First-principles data

* AgFe4Pd6Zn (I4/mmm): r2SCAN net magnetization 1.2 μ_B/atom
* L12-ordered CoNi3: r²SCAN+rVV10 net magnetization 1.1 μ_B/atom; vs experiment: Co0.25Ni0.75 (alloy, fcc, Fm-3m): saturation moment per atom = 0.876 μB (298 K)
* CuMn2InTe4 (I-42m): B3LYP net magnetization 0.0 μ_B/atom
* NaO4PV (I-4): OFR2 net magnetization 0.4 μ_B/atom
* AcCuO6Te (P312): r²SCAN+rVV10 net magnetization 0.2 μ_B/atom
* MoS2Se2V (P3m1), at 3 GPa: BEEF-vdW net magnetization 0.1 μ_B/atom
* FeSi-type manganese silicide: HSE06 net magnetization 1.3 μ_B/atom; vs experiment: saturation moment per atom = 0.2 μB (below Curie temperature)
* B2CoFe (Amm2): PBEsol net magnetization 0.2 μ_B/atom
* L12 CrPt3: PBEsol net magnetization 0.7 μ_B/atom; vs experiment: saturation moment per atom = 0.63 μB (spontaneous magnetization)
* MnRhF6 (R-3): BLYP (remark: not the ground state) net magnetization 0.5 μ_B/atom
* Rb2CrCl4 (dirubidium chromium tetrachloride) (I4/mmm): PBEsol net magnetization 0.6 μ_B/atom
* GeTe8V4 (F-43m): HSE06 net magnetization 0.6 μ_B/atom
* Co4IrTa (F-43m): PBEsol net magnetization 0.9 μ_B/atom
* GaMnPt2 (Fm-3m): HSEsol net magnetization 1.1 μ_B/atom
* Co4MnPd (P2/m): N12 net magnetization 1.6 μ_B/atom
* Ba2CrSbO6 (Fm-3m): PBE0 net magnetization 0.3 μ_B/atom